formula, symmetry, case, measured, theory, remark, workfunction [eV]
FeNiI4, -, "Te-on-I substitution (Te_I) (next to 3 Ni) in a sheet, 4.17% Te-doped", -, revPBE, -, 4.71
W2Mo(010) surface, Fmmm, 8.9 Å thick layer, -, DFT (PBEsol), -, 4.87
HfSeTe, P3m1, "atomically thin sheet, 4-layer slab", -, PBE+D3(BJ), doubtful, 4.86
fcc rhodium(110) surface, -, 13.4 Å thick layer, work function = 4.8 eV ((110) face), DFT-LDA, -, 5.04
gupeiite (triiron silicide), -, "(110) facet, 5.9 Å thick layer", -, DFT (PBE), -, 4.80
LaC2 (lanthanum dicarbide), -, "thin (110)-oriented layer, film thickness ~14 Å", -, DFT (PBEsol), -, 2.41
NiAl4(110) surface, I4/m, 17.3 Å thick layer, -, PBE+D2, -, 4.36
Ag (silver), -, "thin (0001)-oriented layer, about 14 Å thick, with rhodium in place of the outermost silver", -, PW91, -, 5.32
Li5TlIn(11-20) surface, R3m, 6.8 Å thick layer, -, DFT-LDA, -, 3.89
NbAs (niobium arsenide), I4_1md, "(110) facet, 4.9 Å thick layer", -, DFT (PBEsol), -, 4.71
TiSnS2Se2, Pm, "sheet, 2 layers", -, DFT-LDA, doubtful, 6.08
ordered W0.5Mo0.5Te2, Pm, "atomically thin sheet, layer count 1", -, DFT (PBEsol), -, 4.52